Computed values

When hexagonal Ti4C2SSe (P-6m2) is calculated with DFT-LDA, the atomic volume is 12.3 Å3/atom.

When Mg5PdSn (P4/mmm) is calculated with r2SCAN-L, the atomic volume is 20.9 Å3/atom.

We ran PET-OMat-S+D3(BJ) (machine-learned potential) on monoclinic AlHgAgTe3 (Cm) and found that its atomic volume is 31.7 Å3/atom.

We ran r²SCAN on tetragonal AlSc6N7 (I4/mmm) and found that its atomic volume is 11.0 Å3/atom.

When tetragonal PtMo2Nb (P4/mmm) is calculated with r²SCAN, the atomic volume is 16.0 Å3/atom.

We ran HSE on YAu4 (I4/mmm) and found that its atomic volume is 20.4 Å3/atom.

We ran HSE06+D3(BJ) on monoclinic V2S5 (P21/m) (under biaxial strain of +0.5% in the (001) plane) and found that its atomic volume is 19.2 Å3/atom.

When cubic InCuAgY (F-43m) is calculated with DFT-LDA, the atomic volume is 18.4 Å3/atom.

We ran AM05 on trigonal Ga3Cu2 (P-3m1) and found that its atomic volume is 14.8 Å3/atom.

We ran SG4 on monoclinic InAg2Cu2 (Cm) and found that its atomic volume is 15.4 Å3/atom.

When Sr4SbTe2Cl (I4/mmm) (-1.2% biaxial strain in the (100) plane) is calculated with r²SCAN, the atomic volume is 35.7 Å3/atom.

We ran HSE on rhombohedral ZnPdMgSr (R3m) and found that its atomic volume is 25.1 Å3/atom.

When monoclinic WYO4 (C2/c) is calculated with HSE, the atomic volume is 12.0 Å3/atom.

When trigonal Nb2SrBa3O9 (P-3m1) is calculated with GGA-PBEsol, the atomic volume is 15.5 Å3/atom. Experiment gives Nb2SrBa3O9 (P63/mmc) a volume of 16.33 Å³/atom (diffraction).

When orthorhombic SnCSi (Imm2) (under biaxial strain of -1.2% in the (001) plane) is calculated with r2SCAN+SOC, the atomic volume is 16.9 Å3/atom.

We ran GGA-PBEsol on SnHg3SeTe3 (R3m) and found that its atomic volume is 26.8 Å3/atom.

We ran SOGGA11 on tetragonal ScAsSe (I4/mmm) and found that its atomic volume is 19.6 Å3/atom.

We ran r²SCAN on beta-HgS (ε_[001] = -1%, uniaxial) and found that its atomic volume is 26.0 Å3/atom. When unstrained HgS (F-43m) is measured, the volume is 25.05 Å³/atom (diffraction).

When orthorhombic BiInCdMg (Pmmm) is calculated with r²SCAN, the atomic volume is 25.4 Å3/atom.

We ran Stillinger-Weber (force field) on HgZn3S2Se2 (Pm) (+2% uniaxial strain along [100]) and found that its atomic volume is 22.8 Å3/atom.

When cubic Cu2ScLa (Fm-3m) is calculated with TPSS, the atomic volume is 20.7 Å3/atom.

When tetragonal ErMg2 (I41/amd) is calculated with MS-PBEl, the atomic volume is 26.9 Å3/atom. In the lab, ErMg2 (P63/mmc) shows a volume of 25.20 Å³/atom (diffraction).

When monoclinic SnCo8Ge (C2/m) is calculated with BEEF-vdW, the atomic volume is 13.6 Å3/atom.

When PdWP2 (P63/mmc) is calculated with r²SCAN, the atomic volume is 15.1 Å3/atom.